Calculated properties

TiZrHf<sub>2</sub>N<sub>4</sub> (C2/m) by BLYP => density of states within about 0.4 eV of the Fermi level 0.385 states/eV per atom
GaInSe<sub>2</sub> (P6<sub>3</sub>mc), sheet, 2 ML by HSE06@PBE (remark: doubtful) => electron affinity 4.08 eV
WMoS4, Bi substituting for Mo in a sheet, 16.7% Bi by DFT-PBE => work function 5.51 eV
SnO<sub>2</sub> (P4<sub>2</sub>/nmc), (100) surface plane, film thickness 14.4 Å by DFT-PBE => ionization energy 6.64 eV; vs experiment: SnO2 (rutile, P42/mnm): ionisation energy = 8.5 eV
WTaC (P3m1), neutral vacancy on the Ta sublattice, relative to the pure elements, supercell of 27 atoms by PET-OMAD-S (machine-learned potential) => defect formation energy 3.98 eV
CoFeP (Pnma) by PET-OMat-S (machine-learned potential) => volume 10.9 Å³/atom
anatase TiO<sub>2</sub>, (100) surface plane, film thickness 3.8 Å by Buckingham (force field) => surface energy 1.58 J/m2; vs experiment: TiO2 (anatase, I41/amd): mean surface energy = 0.74 J/m² (anhydrous surface)
SnZrS<sub>4</sub> (P2/m) by MACE-MPA-0+D3(BJ) (machine-learned potential) => shear modulus (Hill average) 24.40 GPa, Young's modulus (Hill average) 62.42 GPa, Poisson's ratio (Hill average) 0.279